Simulation summary

Crystal, Symmetry, Theory, Remark, V/N [Å³/atom], experiment
Ag2SiAs2, "I-42d, tetragonal", r²SCAN, -, 20.6, -
Mg2ZrTi, P4mm, EAM (force field), doubtful: it relaxed to a cell whose proportions differ from the given one's by over 8%, 21.1, -
Au6PdMg2, "C2/m, monoclinic", EAM (force field), -, 17.5, -
ScHfPd4Pt2, P-4m2, MACE-MPA-0 (machine-learned potential), -, 16.3, -
CoMo, "Pmma, orthorhombic", PBEsol, -, 12.5, -
Nb4N5, "I4/m, tetragonal", PBEsol, -, 11.0, volume = 11.28 Å³/atom (diffraction)
PdSeI2, P21/m, rev-vdW-DF2, -, 28.2, -
ZrAgCu2LiSe4, "P-42m, tetragonal", r²SCAN, -, 23.1, -
AlInS2Se, "Cmc21, orthorhombic", HSE06+D3, -, 23.6, -
Ga2IrLa5, "Pbam, orthorhombic", SevenNet-0 (machine-learned potential), -, 29.9, -
VIn2O5, "Cmcm, orthorhombic", PBEsol, -, 13.1, VIn2O5 (Pnma): volume = 11.62 Å³/atom (diffraction)
CuV5, "Cmmm, orthorhombic", MACE-MPA-0 (machine-learned potential), -, 13.0, -